Computed values

Formula; Symmetry; Case; Theory; Remark; Result; measured
In3Al2As2Sb3; Imm2; -; PET-OMat-S (machine-learned potential); -; volume 31.1 Å³ per atom; -
antifluorite Ca2Ge; -; neutral Ge vacancy (V_Ge), Ge-rich limit, 48-atom supercell; r2SCAN+D3(BJ); doubtful: it includes the strain energy of another functional's geometry; formation energy 3.49 eV; -
α-Sn; Fd-3m; -; SevenNet-0 (machine-learned potential); -; volume 36.6 Å³ per atom; volume 34.19 Å³/atom (diffraction)
spinel ZnGa2O4; -; neutral Zn vacancy (V_Zn), supercell size: 28 atoms, reference: pure elements; revPBE+D3; doubtful: it includes the strain energy of another functional's geometry; formation energy 7.52 eV; -
orthorhombic In3PAs2(100); Imm2; thickness t = 8.5 Å; PW91; -; electron affinity 3.92 eV; -
trigonal SnGe2S3Se3; P31m; 2D sheet, number of layers: 2; DFT (LDA); doubtful; electron affinity 5.72 eV; -
rhombohedral LaY(11-20); R3m; thickness t = 3.7 Å; DFT-PBE; -; work function 2.75 eV; -
tetragonal NbP(110); I41md; thickness t = 8.3 Å; SCAN; doubtful: the gap is so narrow that the bands may be crossed or inverted; theoretical smallest direct gap 0.232 eV; -
GeSi5; P3m1; (11-20) surface, 3.9 Å film, hydrogen-capped; HSE06@PBE; -; theoretical smallest direct gap 2.840 eV; -
rhombohedral ordered Cd0.5Zn0.5O(11-20); R3m; thickness t = 5.1 Å; DFT-PBEsol; -; surface energy 0.98 J/m²; -
hexagonal NbVN2(11-20); P-6m2; thickness t = 8.6 Å; DFT-PBE; -; surface energy 2.78 J/m²; -
MnP-type PtSi(100); -; thickness t = 5.6 Å; DFT-PBEsol; -; density of states within about 0.2 eV of the Fermi level 0.551 states/eV per atom; -
monoclinic SnNbVS6; Cm; 2D sheet, number of layers: 2; PBE+D3(BJ); -; "mean distance to the nearest neighbour 2.425 Å; height between the outermost atoms 8.639 Å; mean spacing of the layers 5.605 Å"; -
monoclinic FeCo2Pd2(001); C2/m; thickness t = 10.4 Å; DFT-PBEsol; -; net magnetic moment 1.43 μB per atom; -
trigonal In6PAs5; P3m1; neutral In vacancy (V_In) (site 1 of 6), supercell size: 36 atoms, reference: pure elements; DFT-PBEsol; -; formation energy 3.87 eV; -
α-Ge3N4; -; neutral N vacancy (V_N) (site 3 of 4), Ge-rich limit, 28-atom supercell; PW91; doubtful: it includes the strain energy of another functional's geometry; formation energy 2.40 eV; -
rhombohedral GeSe(11-20); R3m; thickness t = 15.7 Å; DFT-PBEsol; -; "mean distance to the nearest neighbour 2.585 Å; distance between the film's outermost nuclei 13.75 Å; shortest distance between two atoms 2.509 Å"; -
trigonal ordered Ta0.5Nb1.5Mo(11-20); P-3m1; thickness t = 9.1 Å; DFT-PBEsol; doubtful; density of states within about 0.2 eV of the Fermi level 0.991 states/eV per atom; -
Pd2LiBi; Fm-3m; (110) surface, 9.1 Å film; DFT-PBEsol; -; theoretical band gap 0.00 eV; -
triclinic Sc2InGaAl4O12; P1; -; DFT-PBEsol; -; "density 4.301 g/cm³; mean distance to the nearest neighbour 1.827 Å; lattice constant a 6.214 Å; lattice constant b 6.467 Å; lattice constant c 6.595 Å; mean distance from Ga to its 6 nearest neighbours 2.026 Å"; -
orthorhombic Nb2CN; Pmm2; neutral Nb vacancy (V_Nb) (next to 4 C and 2 N), supercell size: 32 atoms; DFT-PBE; -; density of states within about 0.4 eV of the Fermi level 0.457 states/eV per atom; -
monoclinic NaAgCo2O4(010); C2/m; thickness t = 5.7 Å; PET-MAD-S 1.6 (machine-learned potential); -; surface energy 1.75 J/m²; -
3R-MoSe2; R3m; 2D sheet, number of layers: 3; PBE+D3(BJ); doubtful; electron affinity 3.93 eV; -
Ba2SnNbO6; P4/mmm; -; DFT-r2SCAN; doubtful; density of states within about 0.4 eV of the Fermi level 0.154 states/eV per atom; -